{"formula": "monoclinic Nb6As5P", "sg": "No. 5", "case": "(001) biaxial strain, ε = +2%", "xc": "PET-OMAD-S (machine-learned potential)", "mean atomic volume [Å³/atom]": 17.5}
{"formula": "rhombohedral NbZr3C4", "sg": "No. 166", "case": "(0001) biaxial strain, ε = +1%", "xc": "PBEsol", "density of electronic states g(E) within roughly 0.2 eV on either side of the Fermi level [states/eV per atom]": 0.274, "energy relative to the unstrained structure [meV/atom]": 3.853, "average in-plane stress (tensile positive) [GPa]": 5.140}
{"formula": "trigonal ordered In0.5Ga0.25Al0.25O", "sg": "No. 162", "case": "(0001) biaxial strain, ε = -1%", "xc": "PET-OMAD-S (machine-learned potential)", "energy relative to the unstrained structure [meV/atom]": 2.884, "average in-plane stress (tensile positive) [GPa]": -3.883}
{"formula": "monoclinic AgW3", "sg": "No. 10", "xc": "PBE", "density of electronic states g(E) within roughly 0.2 eV on either side of the Fermi level [states/eV per atom]": 0.652, "arithmetic mean of the Voigt and Reuss shear moduli [GPa]": 72.15, "isotropic Young's modulus in the Voigt–Reuss–Hill (VRH) scheme [GPa]": 196.3, "Poisson's ratio νH in the Hill approximation": 0.360, "speed of sound (longitudinal, polycrystalline) [km/s]": 4.458, "aggregate shear-wave velocity VS [km/s]": 2.082}
{"formula": "La2O3", "sg": "P-3m1", "xc": "LDA", "remark": "without LO-TO splitting", "ω_max(Γ) [cm^-1]": 448, "experimental value": "highest zone-centre phonon = 408 cm⁻¹ (single crystal, Raman spectroscopy)"}
{"formula": "monoclinic ordered Ge0.25Si0.75O2", "sg": "No. 5", "xc": "RPBE", "remark": "doubtful: it includes the strain energy of another functional's geometry", "formation enthalpy [eV/atom]": -2.36}
{"formula": "MgZn5S3Se3", "sg": "P3m1", "xc": "revPBE", "me* [m_0]": 0.16}
{"formula": "orthorhombic NiCoGeSi", "sg": "No. 31", "case": "(001) biaxial strain, ε = -1.2%", "xc": "PBE", "mean atomic volume [Å³/atom]": 12.5}
{"formula": "hexagonal germanium carbide", "sg": "No. 187", "xc": "rSCAN", "density of electronic states g(E) within roughly 0.2 eV on either side of the Fermi level [states/eV per atom]": 0.357, "average Fermi velocity [10⁵ m/s]": 10.44}
{"formula": "monoclinic ordered Sn0.25Ge0.75S", "sg": "No. 6", "case": "uniaxially strained by -0.5% along [100]", "xc": "optB88-vdW", "mean atomic volume [Å³/atom]": 23.2}
{"formula": "cubic stannic sulfide", "sg": "No. 227", "xc": "LDA", "me* [m_0]": 0.43}
{"formula": "Pb2ZrNbO6", "sg": "P4/mmm", "case": "at 10 GPa", "xc": "PBEsol", "change in cell volume [%]": -4.847}